An isolated sheet of rhombohedral indium monoselenide (1 monolayer) was studied in PBE+D3(BJ), where its conduction band minimum below the vacuum level equals 4.37 eV. As measured, InSe (layered, R3m) has an electron affinity of 4.45 eV (few layers).
an orthorhombic magnesium silicon nitride(1 0 0) slab (Pna21) (film thickness 7.9 Å) was studied in PBE0@PBE, where its calculated VBM–CBM gap equals 4.20 eV. When bulk MgSiN2 (wurtzite-type superstructure, orthorhombic, Pna21) is measured, the band gap is 5.6 eV (powder, X-ray absorption and emission spectroscopy).